Simulation summary

Heusler AlTaRu₂ (No. 225) by DFT (PBE) => volume 14.8 Å³/atom
zirconium oxysulfide (ZrOS) (No. 119) by SevenNet-0 (machine-learned potential) => volume 19.9 Å³/atom; vs experiment: ZrOS (P213): volume 15.40 Å³/atom (diffraction)
VMoN₂ (vanadium molybdenum nitride) (No. 187) by r2SCAN meta-GGA => volume 9.3 Å³/atom
HfMoWTiO₈ (No. 47), under biaxial strain of -1% in the (100) plane by PET-OMat-S (machine-learned potential) (remark: doubtful: it relaxed to a cell whose proportions differ from the given one's by over 8%) => volume 11.9 Å³/atom
SrZrGa2Pb2 (Amm2) by PET-OMat-S (machine-learned potential) => volume 27.3 Å³/atom
W7Co6B8 (P6/m) by DFT (PBE) => volume 10.2 Å³/atom
Co-Au compound Co₃Au (No. 221) by PET-OMat-S (machine-learned potential) => volume 12.7 Å³/atom
AsGa2AlN4 (P-42m) by PET-OMat-S (machine-learned potential) => volume 12.5 Å³/atom
ScY2AlO6 (R3) by DFT (PBE) => volume 12.4 Å³/atom
LaTaO4 (P2/c), +1% uniaxial strain along [001] by DFT (PBEsol) => volume 13.6 Å³/atom; vs experiment: unstrained LaTaO4 (Cmc21): volume 13.72 Å³/atom (diffraction)
WMoS₃O (No. 44) by CHGNet 0.3.0 (machine-learned potential) (remark: doubtful) => volume 17.5 Å³/atom
Ti-W compound Ti₂W₅ (No. 69), under uniaxial strain of -1% in the [100] direction by BLYP => volume 16.7 Å³/atom